Computed values

ordered Sn0.5Si3.5C (Cm, monoclinic) / r²SCAN / unit-cell parameter a: 11.98 Å / cell length b: 3.624 Å / lattice parameter c: 8.902 Å / mass per unit volume: 3.321 g/cm3 / mean distance to the closest neighbouring atom: 2.118 Å / lattice angle β of the conventional cell: 118.6 deg
ordered In0.875Al0.125Sb (Amm2, orthorhombic) / r2SCAN+D3(BJ)-ATM (remark: doubtful: it includes the strain energy of another functional's geometry) / ΔHf: -0.21 eV per atom
LiScPb2O6 (P-31m) / LAK (remark: doubtful: it includes the strain energy of another functional's geometry) / ΔHf: -1.85 eV per atom
Ca2HfSnPN3 (Pm, monoclinic) / r²SCAN / density of states N(E) averaged over approximately EF ± 0.2 eV: 0.022 states/eV per atom
ordered Hf0.5Ti0.5Nb0.5Ta0.5C2 (P-1, triclinic), -2.4% biaxial strain in the (100) plane, other dimensions held / GGA-PBEsol / density of states N(E) averaged over approximately EF ± 0.4 eV: 0.278 states/eV per atom / strain energy Es: 29.69 meV/atom / ⟨σ∥⟩ (tension positive): -19.05 GPa
FePd2PtNi4 (Pm) / BEEF-vdW (remark: doubtful: it includes the strain energy of another functional's geometry) / ΔE vs. Pmmm order: 2.752 meV/atom
BaAl2ZrO6 (P21/c), at 2.5 GPa / r²SCAN / V/N: 13.4 Å3/atom
Sc3Te2Se2 (C2/m, monoclinic) / GGA-PBEsol / ΔHf: -1.51 eV per atom
TiAgCu2 (Pmm2) / SevenNet-0 (machine-learned potential) / lowest optical phonon frequency at Γ (imaginary shown as negative): 59.04 1/cm
ordered AlSiTe0.5Se0.5 (P2/m, monoclinic) / r2SCAN+rVV10 / ΔHf: -0.43 eV per atom
ordered GaP0.5As0.25Sb0.25 (P3m1, trigonal), +3% biaxial strain in the (0001) plane / r²SCAN / calculated band-gap energy: 0.00 eV
InAsSSe2 (P3m1) / r2SCAN+rVV10 / conduction-band effective mass: 0.21 mₑ
thoreaulite (Ta2SnO6), at 20 GPa / r²SCAN / V/N: 10.6 Å3/atom; vs experiment: Ta2SnO6 (Cc) at ambient pressure: volume 12.85 Å³/atom (diffraction)
stannite Cu2ZnGeSe4 (I-42m), at 1 GPa / r²SCAN (remark: doubtful: the gap is so narrow that the bands may be crossed or inverted) / calculated band-gap energy: 0.14 eV; vs experiment: Cu2ZnGeSe4 (phase not stated) at ambient pressure: band gap 1.6 eV (direct)
Rb2SeI6 (Fm-3m, cubic) / PET-MAD-S 1.6 (machine-learned potential) / isotropic aggregate VP: 2.069 km s⁻¹ / shear sound speed (polycrystalline): 1.153 km s⁻¹ / θD^el: 110.1 K
C7H5AtO2 (P2_1, monoclinic) / LDA / hole conductivity effective mass (directional harmonic mean): 1.730 mₑ
ordered AlP0.2Sb0.8 (I-4, tetragonal), at 3 GPa / HSE / calculated minimum direct band gap: 2.086 eV / hole conductivity effective mass (directional harmonic mean): 0.265 mₑ
LiMgFeO3 (Imm2), +1.5% uniaxial strain along [001], other dimensions held / LDA+U / highest spin moment of any atom: 3.989 Bohr magnetons
Ca2BiNbO6 (C2/m, monoclinic) / r2SCANh / calculated minimum direct band gap: 3.070 eV
Ta3CuAu2Zn6 (Cmmm) / TM (remark: doubtful: the cell isn't fully relaxed) / V/N: 15.0 Å3/atom
Ni2Cu3 (Immm, orthorhombic), -1% biaxial strain in the (100) plane / GGA-PBEsol / calculated band-gap energy: 0.00 eV
SrCaAgMg (P-1, triclinic) / HSE / calculated band-gap energy: 0.00 eV
3R-MoS2 (R3m, rhombohedral) / LDA / calculated band-gap energy: 0.91 eV
Y2Zr2BiSb (I4mm, tetragonal) / MVS / density of states N(E) averaged over approximately EF ± 0.4 eV: 0.873 states/eV per atom
Pd3Ni3Ge2Si2 (Cm, monoclinic) / r²SCAN / density of states N(E) averaged over approximately EF ± 0.2 eV: 0.399 states/eV per atom
CoNiPd2 (P-6m2) / SevenNet-l3i5 (machine-learned potential) / elastic modulus C44: 46.45 GPa / νH: 0.355 / isotropic aggregate VP: 4.900 km s⁻¹ / shear sound speed (polycrystalline): 2.325 km s⁻¹ / θD^el: 327.7 K
ordered Cd0.25Mg0.5Zn0.25S (P3m1, trigonal) / HSE03 / V/N: 22.7 Å3/atom
SiSe2 (P-3m1, trigonal) / M06-SX / calculated band-gap energy: 1.29 eV; vs experiment: SiSe2 (phase not stated): band gap 2.4 eV
CdCoAl4O8 (F-43m, cubic) / HSE / calculated band-gap energy: 4.56 eV
CdPbCl6 (R-3) / DD-r2SCANH / calculated band-gap energy: 2.77 eV
RuAgCu2 (P2/m, monoclinic), +3.6% biaxial strain in the (001) plane / PET-OMat-S (machine-learned potential) / V/N: 14.6 Å3/atom
ZnSiSe (P3m1, trigonal), on the lattice of ZnGeSe / r2SCAN+SOC / density of states N(E) averaged over approximately EF ± 0.2 eV: 0.313 states/eV per atom / ⟨vF⟩: 8.029 10⁵ m/s